Calculated properties

* monoclinic barium lanthanum niobium oxide (Ba<sub>2</sub>LaNbO<sub>6</sub>) (C2/m, no. 12), biaxial ε<sub>∥</sub> = -3.6%, (001) plane: GGA-PBEsol cell length a 10.06 Å, unit-cell parameter b 5.823 Å, cell parameter along the c axis 6.206 Å, mass density 6.553 g/cm³, average nearest-neighbor distance 2.158 Å, minimum distance from Ba to its nearest neighbors 2.656 Å
* AuGaBr4, sheet: GGA-PBE calculated E<sub>g</sub> (direct) 0.718 eV
* NiAs-type AuSn: WC mean atomic volume 22.7 Å3/atom [expt.: volume 22.35 Å³/atom (diffraction)]
* triclinic SbAsTa<sub>2</sub>O<sub>8</sub> (P1, no. 1): PET-OMat-S (machine-learned potential) mean atomic volume 13.7 Å3/atom
* tetragonal titanium tantalum oxide (TiTaO<sub>4</sub>) (P-42<sub>1</sub>m, no. 113), biaxial ε<sub>∥</sub> = -0.75%, (001) plane: HSE net magnetization 0.17 μB per atom
* trigonal hafnium zirconium titanium telluride (HfZrTiTe<sub>6</sub>) (P3m1, no. 156), biaxial ε<sub>∥</sub> = -0.75%, (0001) plane: optB88-vdW near-Fermi-level density of states (DOS, window half-width ≈ 0.2 eV) 0.347 states/eV per atom, ΔE vs. the undeformed cell 1.136 meV per atom, average in-plane normal stress (+ tensile, − compressive) -0.696 GPa
* hexagonal gallium nitride (GaN) (P6<sub>3</sub>/mmc, no. 194): rev-vdW-DF2 (remark: doubtful) cell parameter along the c axis 7.121 Å
* rhombohedral BaPbF<sub>2</sub>I<sub>2</sub> (R-3m, no. 166): RPBE directional harmonic mean hole mass ⟨1/m<sub>h</sub>*⟩⁻¹ 2.717 m_0, C11 30.75 GPa, C12 18.60 GPa, C13 4.49 GPa, C33 8.05 GPa
* tetragonal strontium nickel arsenide (SrNi<sub>2</sub>As<sub>2</sub>) (I4/mmm, no. 139), biaxial ε<sub>∥</sub> = +2.4%, (001) plane: GGA-PBE relative change in the (001) interplanar spacing -4.065 %
* monoclinic Co<sub>6</sub>Pd intermetallic (C2/m, no. 12), biaxial ε<sub>∥</sub> = -2.4%, (001) plane: GGA-PBEsol near-Fermi-level density of states (DOS, window half-width ≈ 0.2 eV) 1.047 states/eV per atom, spin polarization near E<sub>F</sub> -73.01 %, largest atomic spin magnetic moment 1.676 Bohr magnetons, average in-plane normal stress (+ tensile, − compressive) -8.806 GPa
* trigonal CaMg<sub>2</sub>Bi<sub>2</sub> intermetallic (P-3m1, no. 164), +3% uniaxial strain parallel to [0001]: GGA-PBEsol directional harmonic mean hole mass ⟨1/m<sub>h</sub>*⟩⁻¹ 0.104 m_0, ΔE vs. the undeformed cell 4.116 meV per atom, uniaxial stress σ (positive in tension) 1.573 GPa [expt.: unstrained CaMg2Bi2 (P-3m1): hole mass 0.46 m_e (single crystal, density-of-states mass from room-temperature Seebeck and Hall data)]
* SrLa3Co4P4 (P4mm): GGA-PBE net magnetization 0.22 μB per atom
* Zr2GeSiO8 (I-4), -3% uniaxial strain along [100]: HSE06@PBE calculated E<sub>g</sub> (direct) 6.518 eV
* 2H-SiC (P6<sub>3</sub>mc, no. 186): GW (G0W0@PBE) calculated bandgap 3.08 eV [expt.: band gap 3.2 eV (2H)]
* trigonal gallium aluminum phosphide (GaAl<sub>2</sub>P<sub>3</sub>) (P3m1, no. 156): r²SCAN mean atomic volume 20.4 Å3/atom
* trigonal GaAlPSb (P3m1, no. 156), +3% (0001) biaxial strain, out-of-plane dimension fixed: PBE+D3 ΔE vs. the undeformed cell 18.43 meV per atom, average in-plane normal stress (+ tensile, − compressive) 3.682 GPa
* tetragonal WIr intermetallic (P4/mmm, no. 123): GGA-PBE near-Fermi-level density of states (DOS, window half-width ≈ 0.2 eV) 0.440 states/eV per atom, Fermi-surface average of v<sub>F</sub> 7.791 10⁵ m/s
* tetragonal FeCu<sub>2</sub>PtNi<sub>4</sub> intermetallic (P4mm, no. 99): MACE-MPA-0 (machine-learned potential) E<sub>form</sub> -0.04 eV atom⁻¹
* Cd2SnGeO6 (R3), +1% biaxial strain in the (0001) plane: PBE+D3+SOC directional harmonic mean hole mass ⟨1/m<sub>h</sub>*⟩⁻¹ 2.213 m_0
* monoclinic MnPS<sub>3</sub> (C2/m, no. 12): LDA+U largest atomic spin magnetic moment 4.366 Bohr magnetons [expt.: ordered moment 4.43 μB (for Mn, by neutron diffraction)]
* cubic indium gallium antimonide (InGa<sub>3</sub>Sb<sub>4</sub>) (P-43m, no. 215), biaxial ε<sub>∥</sub> = -1.5%, (111) plane: B3LYP (remark: doubtful: the run may have ended in a false, metastable or unconverged electronic or spin state) calculated bandgap 0.62 eV [expt.: unstrained Ga0.75In0.25Sb (alloy, F-43m): band gap 0.5 eV (polycrystal, 300 K, electrical and optical)]
* monoclinic ZrTi<sub>3</sub>Si<sub>3</sub>Ge (Pm, no. 6), biaxial ε<sub>∥</sub> = -0.75%, (001) plane: GGA-PBE near-Fermi-level density of states (DOS, window half-width ≈ 0.2 eV) 0.311 states/eV per atom, ΔE vs. the undeformed cell 1.520 meV per atom, average in-plane normal stress (+ tensile, − compressive) -1.945 GPa
* Li2NbBiO6 (R3): DFT-LDA lowest ω<sub>opt</sub>(Γ) (< 0 if imaginary) 125.7 cm-1, mean electronic dielectric constant ε<sub>∞</sub> 5.596, isotropically averaged refractive index n(λ → ∞) 2.366
* monoclinic Au<sub>2</sub>GeS<sub>3</sub> (Cc, no. 9): SevenNet-0 (machine-learned potential) (remark: doubtful: it relaxed to a cell whose proportions differ from the given one's by over 8%) mean atomic volume 25.1 Å3/atom
* hexagonal Sm<sub>2</sub>CoSn<sub>3</sub> intermetallic (P6/mmm, no. 191): GGA-PBE cell length a 9.146 Å, cell parameter along the c axis 4.168 Å
* rhombohedral BiSbTe<sub>3</sub> (R3m, no. 160): PBEsol+D3 (remark: without LO-TO splitting) highest optical phonon frequency at Γ 162 cm-1 [expt.: BiSbTe3 (alloy, R-3m): highest zone-centre phonon 155.5 cm⁻¹ (Raman)]
* rhombohedral lithium erbium selenide (LiErSe<sub>2</sub>) (R-3m, no. 166), biaxial ε<sub>∥</sub> = -1.2%, (0001) plane: DFT-LDA (remark: doubtful) near-Fermi-level density of states (DOS, window half-width ≈ 0.2 eV) 3.938 states/eV per atom, spin polarization near E<sub>F</sub> -95.95 %
* MoN (P-62m): SevenNet-0 (machine-learned potential) mean atomic volume 11.1 Å3/atom [expt.: MoN (P63mc): volume 10.01 Å³/atom (diffraction)]
* SnSi4C5 (I-4m2), +1.5% biaxial strain in the (100) plane, other dimensions held: GFN1-xTB (tight binding) calculated bandgap 1.78 eV
* tetragonal cesium lead iodide (CsPbI<sub>3</sub>) (I4/mcm, no. 140): GLLB-SC calculated bandgap 2.76 eV
* CsPbCl2Br (P4/mmm), -2% uniaxial strain along [100]: GGA-PBE lowest ω<sub>opt</sub>(Γ) (< 0 if imaginary) -32.73 cm-1
* monoclinic scandium titanium oxide (Sc<sub>2</sub>Ti<sub>2</sub>O<sub>7</sub>) (C2/m, no. 12), +0.75% uniaxial strain parallel to [100]: r²SCAN electron effective mass m* 3.12 m_0